1. shandite Sn<sub>2</sub>Co<sub>3</sub>S<sub>2</sub>, -3% equibiaxial strain in (11-20), other strain components zero: LDA DOS near E<sub>F</sub> (about ±0.2 eV) 0.651 states/eV per atom, spin polarisation near the Fermi level 3.62 %, maximum local spin moment 0.135 μB, elastic strain energy 27.97 meV/atom, direction-averaged in-plane stress σ<sub>ip</sub> (positive for tension) -10.94 GPa; vs measured: unstrained Sn2Co3S2 (rhombohedral shandite, R-3m): ordered moment = 0.3 μB (for Co, earlier transport measurements as cited)